Calculated properties

WC gives B substituting for C (site 1 of 6) in SnSi5C6 [P3m1] (1 in 18) a calculated widest DOS gap near the Fermi level EF of 1.052 eV and a calculated HOMO-LUMO energy gap ΔEHL of 0.000 eV.

r2SCAN+rVV10 gives MoSe3TeW [P3m1] a calculated widest DOS gap near the Fermi level EF of 0.728 eV and a calculated HOMO-LUMO energy gap ΔEHL of 0.728 eV.

HSE gives C3Si [R3m] (biaxial ε∥ = -0.75% in (0001) ∥ {111}_cubic) a calculated widest DOS gap near the Fermi level EF of 2.210 eV and a calculated HOMO-LUMO energy gap ΔEHL of 2.210 eV.

PW91 predicts that Bi(As) (next to 4 Ga) in AlAs4Ga3 [Amm2] (1 out of 16) has a calculated widest DOS gap near the Fermi level EF of 0.261 eV and a calculated HOMO-LUMO energy gap ΔEHL of 0.261 eV. In the lab, Ga0.75Al0.25As (alloy, F-43m) shows a band gap of 1.81 eV (film, 300 K, direct, reflectivity).

HSE06@PBE gives Na2O4S-V a calculated widest DOS gap near the Fermi level EF of 7.159 eV and a calculated HOMO-LUMO energy gap ΔEHL of 7.159 eV.

GGA-PBEsol predicts that a neutral H interstitial in MgZnO2 [R-3m] (28-atom cell) has a calculated widest DOS gap near the Fermi level EF of 2.367 eV and a calculated HOMO-LUMO energy gap ΔEHL of 0.000 eV. As measured, MgZnO2 (alloy, P63mc) has a band gap of 4.5 eV (film).

r2SCAN+D3(BJ) predicts that PtS4Sn [C2/m] has a calculated widest DOS gap near the Fermi level EF of 1.025 eV and a calculated HOMO-LUMO energy gap ΔEHL of 1.025 eV.

GGA-PBE predicts that Al3N4Sc [Pm-3m] has a calculated widest DOS gap near the Fermi level EF of 2.093 eV and a calculated HOMO-LUMO energy gap ΔEHL of 2.093 eV.

optB88-vdW gives BeBr2 [Ibam] a calculated widest DOS gap near the Fermi level EF of 5.204 eV and a calculated HOMO-LUMO energy gap ΔEHL of 5.204 eV.

GFN1-xTB (tight binding) predicts that Ag6Cl8Mg [I4/mmm] has a calculated widest DOS gap near the Fermi level EF of 1.983 eV and a calculated HOMO-LUMO energy gap ΔEHL of 1.983 eV.

HSE predicts that a neutral Lu vacancy (site 2 of 2) in Lu2TaNbO8 [P2] (24-atom cell) has a calculated widest DOS gap near the Fermi level EF of 2.356 eV, a calculated HOMO-LUMO energy gap ΔEHL of 1.665 eV, a net spin magnetization integrated over the cell of 3 μB and a largest atomic spin magnetic moment of 0.471 μB.

r2SCAN0 gives O6Pb2TiZr [P4mm] a calculated widest DOS gap near the Fermi level EF of 4.097 eV and a calculated HOMO-LUMO energy gap ΔEHL of 4.097 eV.

SCAN gives O substituting for Cl in Ca3AsCl3 [Pm-3m] (1 in 12) (remark: doubtful: the moment doesn't fit the electron count, so bands are partly filled on this k-mesh) a calculated widest DOS gap near the Fermi level EF of 2.323 eV and a calculated HOMO-LUMO energy gap ΔEHL of 0.000 eV.

DFT-LDA gives I11SeTl12 [Imm2] a calculated widest DOS gap near the Fermi level EF of 1.497 eV and a calculated HOMO-LUMO energy gap ΔEHL of 0.000 eV.

GGA-PBE gives Br(S) in wurtzite CdS [P63mc] (25% Br doping) a calculated widest DOS gap near the Fermi level EF of 0.402 eV and a calculated HOMO-LUMO energy gap ΔEHL of 0.000 eV. Experimentally, undoped CdS (P63mc) has a band gap of 2.4 eV (295 K).

r²SCAN predicts that P2S13Zn15 [P1] (closely spaced impurity pair) has a calculated widest DOS gap near the Fermi level EF of 1.970 eV and a calculated HOMO-LUMO energy gap ΔEHL of 0.000 eV.

DFT-LDA gives Ge3O8Sn [Immm] a calculated widest DOS gap near the Fermi level EF of 0.876 eV and a calculated HOMO-LUMO energy gap ΔEHL of 0.876 eV.

rVV10 gives α-Bi2O5Se a calculated widest DOS gap near the Fermi level EF of 2.655 eV and a calculated HOMO-LUMO energy gap ΔEHL of 2.655 eV.

GGA-PBEsol gives Ta substituting for Nb in rhombohedral KNbO3 [R3m] (1 in 9) a calculated widest DOS gap near the Fermi level EF of 2.150 eV and a calculated HOMO-LUMO energy gap ΔEHL of 2.150 eV.

PBE+U predicts that N(O) in rutile O2Ti [P42/mnm] (1 out of 16) has a calculated widest DOS gap near the Fermi level EF of 1.466 eV and a calculated HOMO-LUMO energy gap ΔEHL of 0.613 eV. When undoped O2Ti (rutile, P42/mnm) is measured, the band gap is 3.0 eV (bulk).

HSEsol predicts that a neutral K vacancy (12-fold site) in K3NbO8 [I-42m] (24-atom cell) has a calculated widest DOS gap near the Fermi level EF of 3.726 eV, a calculated HOMO-LUMO energy gap ΔEHL of 0.000 eV, a net spin magnetization integrated over the cell of 1 μB and a largest atomic spin magnetic moment of 0.128 μB.

HSE predicts that BaO9Sr2Ti3 [P-3m1] has a calculated widest DOS gap near the Fermi level EF of 3.232 eV and a calculated HOMO-LUMO energy gap ΔEHL of 3.232 eV.

HSE predicts that Ge5SiN8 [R-3m] has a calculated widest DOS gap near the Fermi level EF of 3.483 eV and a calculated HOMO-LUMO energy gap ΔEHL of 3.483 eV.

r²SCAN predicts that Al2MgO4 [Imma] has a calculated widest DOS gap near the Fermi level EF of 5.586 eV and a calculated HOMO-LUMO energy gap ΔEHL of 5.586 eV.